DFT-HSE06 run on LiAsF6 (lithium hexafluoroarsenate) (Fm-3m) finished: theoretical band gap = 8.17 eV
DFT-PBEsol run on LaSc4 intermetallic (I4/mmm), +2.4% uniaxial strain along [001] finished: theoretical band gap = 0.00 eV
M11 run on GaSb2O4Br (P4/mmm) finished: theoretical band gap = 7.01 eV
LAK run on rhombohedral potassium niobate finished: theoretical band gap = 2.85 eV
DFT-HSE06 run on Ir4Co intermetallic (R-3m) finished: theoretical band gap = 0.00 eV
r2SCAN+D3(BJ) run on 2H-niobium disulfide (P63/mmc), -2.4% biaxial strain in the (0001) plane finished: theoretical band gap = 0.00 eV; vs lab value: unstrained NbS2 (P63/mmc): band gap = 0 eV (a metal, no gap)
r2SCAN+D3(BJ) run on BaCaCdSe3 (barium calcium cadmium selenide) (Cmcm) finished: theoretical band gap = 2.34 eV
DD-r2SCANH run on RbAlSe2 (rubidium aluminum selenide) (I4/mcm) finished: theoretical band gap = 4.76 eV
DFT-PBEsol run on PtGeTe (Pmn21) finished: theoretical band gap = 0.00 eV
TM run on NbZn2Al3 intermetallic (P4/mmm) (remark: doubtful: the cell isn't fully relaxed) finished: theoretical band gap = 0.00 eV
DFT-HSE06 run on Cu3Au-type ZrPt3, +1.5% biaxial strain in the (001) plane, other dimensions held finished: theoretical band gap = 0.00 eV
DFT-HSE06 run on Al8CoPtNi2 intermetallic (C2/m) finished: theoretical band gap = 0.00 eV